First-principles data

- B2 RuAl [Pm-3m], -1.5% uniaxial strain along [111]: CHGNet 0.3.0 (machine-learned potential) (remark: without LO-TO splitting) highest phonon wavenumber at q = 0 (without LO–TO splitting) 182 1/cm
- Pt2 S1 Se1 [Fmmm], -0.75% uniaxial strain along [100]: rev-vdW-DF2 (remark: without LO-TO splitting) highest phonon wavenumber at q = 0 (without LO–TO splitting) 385 1/cm
- Ba2 Bi1 Nb1 O6 [R-3]: r2SCAN+D3(BJ)-ATM (remark: without LO-TO splitting) highest phonon wavenumber at q = 0 (without LO–TO splitting) 758 1/cm
- Ag3CuAl4 [P4/mmm]: DFT (r2SCAN) (remark: without LO-TO splitting) highest phonon wavenumber at q = 0 (without LO–TO splitting) 257 1/cm
- Br3 Ca1 K1 [Cmcm], -1.5% biaxial strain in the (001) plane: DFT-PBEsol (remark: without LO-TO splitting) highest phonon wavenumber at q = 0 (without LO–TO splitting) 218 1/cm
- Cd1 Ga1 Sb1 Se1 [R3m]: SevenNet-l3i5 (machine-learned potential) (remark: without LO-TO splitting) highest phonon wavenumber at q = 0 (without LO–TO splitting) 195 1/cm
- Y2CoPdC [P4/mmm]: hybrid DFT (HSE06) (remark: without LO-TO splitting) highest phonon wavenumber at q = 0 (without LO–TO splitting) 809 1/cm
- C [R-3m], +1.2% uniaxial strain along [0001]: r2SCAN+rVV10 (remark: doubtful: the k-mesh, or the interpolation on it, may be too coarse; without LO-TO splitting) highest phonon wavenumber at q = 0 (without LO–TO splitting) 1613 1/cm [lab value: unstrained C (diamond, Fd-3m): highest zone-centre phonon = 1332 cm⁻¹ (single crystal, Raman)]
- AlIn3P2AsSb [P1], +2% uniaxial strain along [010]: MACE-MPA-0+D3(BJ) (machine-learned potential) (remark: without LO-TO splitting) highest phonon wavenumber at q = 0 (without LO–TO splitting) 413 1/cm
- C1 Ca1 Sn1 Y2 [P4/mmm]: PET-MAD-S 1.6 (machine-learned potential) (remark: without LO-TO splitting) highest phonon wavenumber at q = 0 (without LO–TO splitting) 433 1/cm
- Pd1 Se2 [P21/c], at 2 GPa: vdW-DF3-opt2 (remark: without LO-TO splitting) highest phonon wavenumber at q = 0 (without LO–TO splitting) 224 1/cm [lab value: Pd1 Se2 (orthorhombic puckered pentagonal layered, Pbca) at ambient pressure: highest zone-centre phonon = 271.5 cm⁻¹ (300 K, Raman)]
- Ag1 Au1 In1 Sn1 [P42/mmc]: SevenNet-0 (machine-learned potential) (remark: doubtful: it relaxed to a cell whose proportions differ from the given one's by over 8%; without LO-TO splitting) highest phonon wavenumber at q = 0 (without LO–TO splitting) 108 1/cm
- Co2 Mo1 Ta1 [Pmmm]: DFT-PBEsol (remark: without LO-TO splitting) highest phonon wavenumber at q = 0 (without LO–TO splitting) 256 1/cm
- As1 Rb1 Sn1 [P3m1]: hybrid DFT (HSE06) (remark: without LO-TO splitting) highest phonon wavenumber at q = 0 (without LO–TO splitting) 213 1/cm
- Ga2 Ru1 [Fddd], at 4.5 GPa: DFT (LDA) (remark: without LO-TO splitting) highest phonon wavenumber at q = 0 (without LO–TO splitting) 311 1/cm
- Ag1 Ti2 [I4/mmm]: DFT (r2SCAN) (remark: without LO-TO splitting) highest phonon wavenumber at q = 0 (without LO–TO splitting) 295 1/cm
- Ga1 S1 Se2 Te1 Y1 Zn1 [P1], on the lattice of ZnInGaSe2STe: hybrid DFT (HSE06) (remark: without LO-TO splitting) highest phonon wavenumber at q = 0 (without LO–TO splitting) 337 1/cm
- Ag2 Hf1 [P4/nmm]: DFT-PBEsol (remark: without LO-TO splitting) highest phonon wavenumber at q = 0 (without LO–TO splitting) 169 1/cm
- Mg4VSbAs6 [Cm]: PET-OMAD-S (machine-learned potential) (remark: without LO-TO splitting) highest phonon wavenumber at q = 0 (without LO–TO splitting) 355 1/cm
- C1 Cd1 N2 [R-3m], +1.5% shear strain between [0001] and [11-20]: DFT (r2SCAN) (remark: without LO-TO splitting) highest phonon wavenumber at q = 0 (without LO–TO splitting) 2075 1/cm
- AsSBr [P63mc]: PET-OMat-S+D3(BJ) (machine-learned potential) (remark: without LO-TO splitting) highest phonon wavenumber at q = 0 (without LO–TO splitting) 326 1/cm
- Au2ZnGa2 [P-3m1], on the lattice of Pt2ZnGa2: DFT-PBEsol (remark: without LO-TO splitting) highest phonon wavenumber at q = 0 (without LO–TO splitting) 233 1/cm
- BaCaAu2Bi2 [P-3m1], on the lattice of BaCaAu2Sb2: hybrid DFT (HSE06) (remark: without LO-TO splitting) highest phonon wavenumber at q = 0 (without LO–TO splitting) 190 1/cm
- Hf3 In1 Mn2 [Cmmm], on the lattice of Hf3Ti2In: hybrid DFT (HSE06) (remark: without LO-TO splitting) highest phonon wavenumber at q = 0 (without LO–TO splitting) 165 1/cm